- L10 NiFe (space group P4/mmm), +1.5% uniaxial strain along [100], other dimensions held: TPSS electronic density of states near the Fermi level (within about 0.2 eV) 0.614 states/eV per atom, ⟨vF⟩ 4.869 10⁵ m/s, spin polarization near the Fermi level -41.74 %, maximum site-projected spin moment 2.610 Bohr magnetons [measured: unstrained NiFe (alloy, Fm-3m): ordered moment 2.6 μB (for Fe, neutron diffuse scattering)]
- trigonal In2GaSe3 (space group P-3m1), lattice fixed to that of In2GaTe3: LDA (remark: doubtful) electronic density of states near the Fermi level (within about 0.2 eV) 0.432 states/eV per atom
- AlB3Sb2P2 (space group Pmm2): PBEsol+D3(BJ) electronic density of states near the Fermi level (within about 0.2 eV) 0.196 states/eV per atom
- orthorhombic ordered NbAs0.5P0.5 (space group Imm2), -0.75% equibiaxial strain in (001): GGA-PBEsol electronic density of states near the Fermi level (within about 0.2 eV) 0.178 states/eV per atom, energy relative to the unstrained structure 2.183 meV atom⁻¹, average in-plane stress (tensile positive) -2.670 GPa
- orthorhombic ordered Ta0.75Nb0.25 (space group Cmmm): r²SCAN electronic density of states near the Fermi level (within about 0.2 eV) 1.353 states/eV per atom, ⟨vF⟩ 4.652 10⁵ m/s
- hexagonal CaAgGe (space group P-62m), +1.5% equibiaxial strain in (0001): GGA-PBE electronic density of states near the Fermi level (within about 0.2 eV) 0.633 states/eV per atom, energy relative to the unstrained structure 2.658 meV atom⁻¹, average in-plane stress (tensile positive) 1.219 GPa
- trigonal Hg2SnSe2Te (space group P3m1), at p = 1.5 GPa: r²SCAN electronic density of states near the Fermi level (within about 0.2 eV) 0.237 states/eV per atom
- L10 AuCu (space group P4/mmm): GGA-PBEsol electronic density of states near the Fermi level (within about 0.2 eV) 0.297 states/eV per atom, direction-averaged ωp 8.194 eV, basal-plane Drude plasma energy ħω_p 8.093 eV, intraband plasma energy for polarisation parallel to the c axis 8.392 eV, bulk resistivity × MFP, directional mean 8.225 10⁻¹⁶ Ω m², ρλ perpendicular to the c-axis 8.044 10⁻¹⁶ Ω m²
- cubic MoAl2 (space group Fm-3m): GGA-PBE electronic density of states near the Fermi level (within about 0.2 eV) 0.945 states/eV per atom, ⟨vF⟩ 3.898 10⁵ m/s, spin polarization near the Fermi level -14.84 %
- cubic ScAg2In (space group Fm-3m), lattice fixed to that of ScAg2Al: WC electronic density of states near the Fermi level (within about 0.2 eV) 0.355 states/eV per atom, ⟨vF⟩ 6.450 10⁵ m/s
- body-centered cubic tantalum metal: GGA-PBEsol electronic density of states near the Fermi level (within about 0.2 eV) 1.278 states/eV per atom, ⟨vF⟩ 6.280 10⁵ m/s
- tetragonal KSn2PCl6 (space group P4/mmm): GGA-PBEsol electronic density of states near the Fermi level (within about 0.2 eV) 1.368 states/eV per atom
- trigonal VSn2S5Se (space group P3m1), uniaxially strained by -1.6% along [1-100]: LDA electronic density of states near the Fermi level (within about 0.2 eV) 0.240 states/eV per atom, spin polarization near the Fermi level 89.00 %, maximum site-projected spin moment 1.141 Bohr magnetons
- SnGe (space group Pmm2), -3% uniaxial strain along [010]: LDA+SOC electronic density of states near the Fermi level (within about 0.2 eV) 0.110 states/eV per atom
- orthorhombic CoAgCu (space group Imm2): GGA-PBEsol (remark: doubtful: the average over energy may be far from the value at the Fermi level itself, and can even change the other way) electronic density of states near the Fermi level (within about 0.2 eV) 1.379 states/eV per atom
- hexagonal dinickel germanide (space group P63/mmc), at p = 6 GPa: LDA (VWN) electronic density of states near the Fermi level (within about 0.2 eV) 0.591 states/eV per atom